DFT results

With r2SCAN, we obtain for ThPa4 (P4/nmm) an atomic volume of 26.1 Å³ per atom.
Calculations on Cd3(OH)6·2H2O (C2/m) with r2SCAN+rVV10 yield an atomic volume of 8.9 Å³ per atom.
Experimentally, Ba2SnO4 (I4/mmm) has a volume of 16.17 Å³/atom (diffraction). With r2SCAN+rVV10, we obtain for Ruddlesden-Popper dibarium stannate (No. 139) an atomic volume of 16.2 Å³ per atom.
With PBEsol, we obtain for Sr2MgGe2O7 melilite an atomic volume of 14.7 Å³ per atom.
Measurements on In2BP3O12 (P63/m) find a volume of 12.42 Å³/atom (293 K, diffraction). Calculations on In2BP3O12 (No. 176) with r2SCAN yield an atomic volume of 12.6 Å³ per atom.
With PBE, we obtain for CsRhSn4 (No. 140) an atomic volume of 32.9 Å³ per atom.
Calculations on YbPtBi (No. 216) with r2SCAN+rVV10 yield an atomic volume of 24.7 Å³ per atom.
With r2SCAN, we obtain for KCd2IO6 (R3) an atomic volume of 14.3 Å³ per atom.
Calculations on LaRuPO (P4/nmm) with PBE yield an atomic volume of 17.6 Å³ per atom.
With r2SCAN+rVV10, we obtain for PbThBr6 (No. 174) an atomic volume of 30.7 Å³ per atom.
With r2SCAN, we obtain for CeTh2O6 (No. 139) an atomic volume of 14.2 Å³ per atom.
With r2SCAN+rVV10, we obtain for Cd(OH)2·H2O (P21/m) an atomic volume of 8.7 Å³ per atom.
Calculations on CsRu2As2 (No. 139) with PBE yield an atomic volume of 24.8 Å³ per atom.
With r2SCAN, we obtain for K2NaScBr6 (No. 146) an atomic volume of 32.1 Å³ per atom.
Calculations on B2 LaIn with r2SCAN+rVV10 yield an atomic volume of 30.4 Å³ per atom.
With r2SCAN+rVV10, we obtain for La(CN)3 (Fm-3m) an atomic volume of 37.4 Å³ per atom.
With r2SCAN, we obtain for ThGe(PO4)2 (No. 7) (spin polarization neglected) an atomic volume of 12.9 Å³ per atom.
Calculations on Ca5Pd2Ge (I4/mcm) with r2SCAN yield an atomic volume of 26.5 Å³ per atom.
With rev-vdW-DF2, we obtain for YTeBr (Pmmn) an atomic volume of 34.4 Å³ per atom.
Calculations on CaCuSi (P63/mmc) with r2SCAN yield an atomic volume of 20.1 Å³ per atom.
Experiment gives NaInP2O7 (P21/c) a volume of 12.70 Å³/atom (293 K, diffraction). Calculations on NaInP2O7 (P21/c) with r2SCAN yield an atomic volume of 12.7 Å³ per atom.
With r2SCAN, we obtain for Pd4S (P-421c) an atomic volume of 14.9 Å³ per atom.
As measured, BaAg5 (P6/mmm) has a volume of 22.42 Å³/atom (diffraction). Calculations on BaAg5 (No. 191) with PBE yield an atomic volume of 23.4 Å³ per atom.
Calculations on CaThGe3 (No. 71) with PBEsol yield an atomic volume of 23.1 Å³ per atom.